DFT results

MoNbAgO6 (space group No. 1) by PBE0 → calculated band gap 3.83 eV
SnRe3As6 (space group No. 64) by r2SCAN+rVV10 (remark: without LO-TO splitting) → maximum zone-center phonon frequency (no LO-TO splitting) 281 cm⁻¹
molybdenum sulfide selenide (space group No. 187), temperature: 300, bands: hse06, carriers: holes, doping: 19 by phonons at Γ and the response to a field (r2SCAN+rVV10) → static permittivity entered in the AMSET transport calculation 12.7, ħω_po 36 meV
CrNbSc2C3 (space group No. 63) by r2SCAN+rVV10 → density 5.11 g cm⁻³, signed distance to the hull of all other phases (positive above) 61 meV per atom, cohesive energy 6.58 eV/atom, total density of states (TDOS) at E_F 0.34 per eV per atom
W3BaP3 (space group No. 176) by r2SCAN → rms Fermi velocity 2.02 10⁵ m/s
AgBaTeF (space group P4/nmm) by r2SCAN → formation energy from the elements -2.20 eV/atom
ZnB2N2 (space group P-3m1) by r2SCAN+rVV10 → density 3.66 g cm⁻³, signed distance to the hull of all other phases (positive above) 29 meV per atom, cohesive energy 5.87 eV/atom, total density of states (TDOS) at E_F 0.05 per eV per atom
breithauptite (nickel antimonide) (space group No. 194), compare: elements by PBEsol → PBEsol equilibrium volume 16.83 Å^3/atom, E_form at the PBEsol level -0.310 eV/atom [experiment: volume = 17.28 Å³/atom (diffraction), formation enthalpy = -20 kcal/mol (298 K)]
TiScN (space group No. 74) by r2SCAN → density 4.14 g cm⁻³, cohesive energy 5.89 eV/atom, total density of states (TDOS) at E_F 0.589 per eV per atom
Zr2Nb5Zn (space group P4/mmm) by r2SCAN → formation energy from the elements -0.06 eV/atom
InZn2Y (space group No. 225) by r2SCAN → average volume per atom 19.9 Å^3/atom
RhTi3H (space group No. 131) by r2SCAN+rVV10 → formation energy from the elements -0.45 eV/atom
Li5BCH2 (space group No. 187) by r2SCAN → phonon-limited resistivity at 300 K along the most conductive direction (r2SCAN) 13.10 μΩ·cm, ρ_max/ρ_min over crystal directions in r2SCAN 61.15, phonon-limited resistivity at 77 K from the Ziman formula (r2SCAN) 1.67 μΩ·cm, temperature coefficient of the phonon-limited resistivity at 300 K 0.44 % per K, Drude relaxation time at 300 K (r2SCAN) 15.8 fs, r2SCAN plasma frequency 3.99 eV
Tl2I3Br (space group No. 123) by r2SCAN+rVV10 → net spin moment 0.00 μB/atom
CdPb2TeO6 (space group No. 148) by DD-r2SCANH with spin-orbit coupling → calculated band gap 3.95 eV
CaFe2O4-type Ho2BaO4, temperature: 300 by r2SCAN → maximum directional lattice thermal conductivity at 300 K from the Boltzmann transport equation with r2SCAN 9.66 W/m·K, isotropic average of the lattice thermal conductivity tensor at 300 K without isotopic disorder (phonon Boltzmann equation, r2SCAN meta-GGA) 6.18 W/m·K, four-phonon scattering fraction for heat-carrying modes at 300 K from the Boltzmann transport equation with r2SCAN 4 %, mean free path above which phonons carry half of the heat at 300 K (Boltzmann transport, r²SCAN) 34.5 nm, a-axis lattice thermal conductivity at 300 K (r2SCAN, phonon BTE) 4.89 W/m·K, b-axis lattice thermal conductivity at 300 K from the Boltzmann transport equation with r2SCAN 9.66 W/m·K